compound, space group, case, functional, mean atomic volume [Å³/atom], experiment
ordered ZnSe0.4Te0.6, R3m, -, SevenNet-0+D3(BJ) (machine-learned potential), 26, -
willemite-II Si3N4, I-43d, -, MACE-MPA-0+D3(BJ) (machine-learned potential), 10, "Si3N4 (P63/m): volume 10.40 Å³/atom (295 K, diffraction)"
Ti2CN, Pmmn, +1.6% [010] uniaxial strain, PET-OMat-S (machine-learned potential), 10, -
HfNiB4, Pbam, -, DFT-PBE, 9, -
TbIrSi2, Immm, -1% [100] uniaxial strain, PET-OMat-S (machine-learned potential), 18, -
zirconium(III) nitride, P6_3/mmc, -1.5% equibiaxial strain in (0001), CHGNet 0.3.0 (machine-learned potential), 12, unstrained ZrN (Fm-3m): volume 11.99 Å³/atom (diffraction)
NaLiTa2O6, R3, -, MACE-MPA-0 (machine-learned potential), 12, -
barium iron molybdenum oxide, I4/mmm, -, DFT-PBEsol, 13, Ba2FeMoO6 (Fm-3m): volume 13.13 Å³/atom (diffraction)
Sn4S5SeTe2, Cm, +4.5% biaxial strain in the (010) plane, DFT-PBE, 30, -
trigonal elemental selenium, P3_221, pressurized to 4 GPa, PBE+D3, 22, Se (P3121) at ambient pressure: volume 26.10 Å³/atom (diffraction)
Ni3AuIn2, I4mm, -, SevenNet-0 (machine-learned potential), 16, -
indium mononitride, P-6m2, -, GFN1-xTB (tight binding), 15, InN (P63mc): volume 15.39 Å³/atom (diffraction)
TaNbO5, I4mm, -, CHGNet 0.3.0 (machine-learned potential), 19, -
TiVSi2, Pmm2, -, DFT-PBE, 14, -
CuGaS2, P3m1, -3% biaxial strain in the (0001) plane, PET-MAD-S 1.6 (machine-learned potential), 18, unstrained CuGaS2 (I-42d): volume 18.75 Å³/atom (diffraction)
lanthanum pyrosilicate, Fd-3m, -2.4% [001] uniaxial strain, DFT-PBE, 12, unstrained La2Si2O7 (P-1): volume 13.17 Å³/atom (diffraction)
Nb4ZrSe9Te, P3m1, -, PBE+D3(BJ), 22, -
In3GaSe3S, P3m1, -1.2% biaxial strain in the (0001) plane, vdW-DF-cx, 27, -
CsCl-type PdLi, Pm-3m, -, DFT-r2SCAN, 13, volume 13.31 Å³/atom (diffraction)
palladium ditelluride, P-3m1, +1% [1-100] uniaxial strain, DFT-r2SCAN, 25, "unstrained PdTe2 (P-3m1): volume 23.90 Å³/atom (113 K, diffraction)"
wurtzite aluminium arsenide, P6_3mc, -, DFT-PBE, 24, AlAs (F-43m): volume 22.67 Å³/atom (diffraction)
carborundum, P-6m2, -, PBE+D4, 9, "SiC (24-layer polytype, R3m): volume 10.37 Å³/atom (diffraction)"
HfNi2Si2, I4/mmm, +1% biaxial strain in the (001) plane, PET-OMAD-S (machine-learned potential), 13, -
manganese disulphide, Pnnm, -1.5% [100] uniaxial strain, DFT-PBEsol, 13, unstrained MnS2 (Pa-3): volume 18.76 Å³/atom (diffraction)